DFT results

When tetragonal HfAu4 in I4/m is calculated with AM05, the DOS near EF (about ±0.2 eV) is 0.262 states/eV per atom.
We ran HSE06 hybrid DFT on monoclinic Li3TaSe3S in Cm and found that its average Li-site bond length (4 nearest neighbors) is 2.563 Å.
We ran r2SCAN meta-GGA on orthorhombic AcLuTe3 in Cmcm and found that its lowest zone-centre optic mode frequency (negative when imaginary) is 42.28 cm^-1.
When orthorhombic ScTiAg2 in Pmma is calculated with HSE06 hybrid DFT (remark: doubtful), the E_f is -0.1 eV atom⁻¹.
When tetragonal In2GeTe in I-42d is calculated with HISS, the electron effective mass m* is 0.04 m_e.
When cubic CoNi3Si8 in Pm-3m (-2.25% uniaxial strain along [110], other dimensions held) is calculated with SCAN, the DOS near EF (about ±0.4 eV) is 0.143 states/eV per atom.
We ran optB88-vdW on cubic Ag3TaSe4 in P-43m and found that its E_f is -0.4 eV atom⁻¹.
We ran MACE-MPA-0 (machine-learned potential) on tetragonal ordered PbS0.2Se0.8 in I4/mmm and found that its E_f is -0.6 eV atom⁻¹.
When rhombohedral Cd3Hg2S4Te in R3m is calculated with AM05, the K0 is 53 GPa.
When Hf2S in P63/mmc (+1.2% biaxial strain in the (10-10) plane) is calculated with DFT-LDA, the cell volume per atom is 19 Å^3/atom.
When monoclinic lithium orthoniobate in C2/m is calculated with HSE06 hybrid DFT, the volumetric mass density is 3.971 g/cm³, the ⟨dNN⟩ is 1.975 Å, the unit-cell parameter a is 9.853 Å, the cell length b is 3.042 Å, the lattice constant c is 5.090 Å and the conventional unit cell angle β is 103.1 degrees.
When rhombohedral Sc6YGaO12 in R-3 is calculated with HSEsol (remark: without LO-TO splitting), the maximum zone-center phonon frequency (no LO-TO splitting) is 671 cm^-1.
Measurements on InBiS3 (Pnma) find a band gap of 1.3 eV (film, 500 nm, optical absorption). We ran r2SCAN meta-GGA on orthorhombic InBiS3 in Pnma and found that its calculated band gap Eg is 1.8 eV.
We ran HSE06 hybrid DFT on KMg4Sb3 in P4/mmm (at 2 GPa) and found that its calculated band gap Eg is 1.0 eV.
We ran DFT-LDA on hexagonal Ni6InSn in P-6m2 and found that its E_f is -0.2 eV atom⁻¹.
We ran PET-MAD-S 1.6 (machine-learned potential) on tetragonal Ta2MoAlN2 in P4/nmm and found that its K0 is 229 GPa.
We ran r2SCAN+D3(BJ)-ATM on CsRbLi2Te2 in P4mm and found that its cell volume per atom is 33 Å^3/atom.
We ran SevenNet-0 (machine-learned potential) on rhombohedral Hg3ZnSTe3 in R3m (-1.2% biaxial strain in the (11-20) plane) and found that its strain energy Es is -4.515 meV atom⁻¹ and its mean biaxial stress (tension positive) is -0.514 GPa.
We ran CAM-B3LYP on rhombohedral SnPb3SSe3 in R3m and found that its calculated band gap Eg is 2.5 eV.
We ran DFT (PBEsol) on trigonal MgCd3Hg2S6 in P3m1 and found that its cell volume per atom is 25 Å^3/atom.
When orthorhombic In2GaBSb2As2 in Pmm2 is calculated with HSE06 hybrid DFT, the cell volume per atom is 26 Å^3/atom.
We ran TASK on orthorhombic Ca2PtO4 in Pbam and found that its electron effective mass m* is 1.52 m_e.
As measured, Fe0.6Ni0.4 (alloy, Fm-3m) has an ordered moment of 2.44 μB (polycrystal, for Fe, 298 K, disordered, neutron scattering). When tetragonal Fe3Ni2 in I4/mmm is calculated with DFT-LDA, the DOS near EF (about ±0.4 eV) is 1.118 states/eV per atom, the near-EF spin polarization is 3.75 % and the maximum local spin moment is 2.364 μ_B.
We ran DFT (PBEsol) on cubic TaW2Ru in F-43m (remark: doubtful) and found that its average band velocity magnitude at EF is 4.191 10⁵ m/s.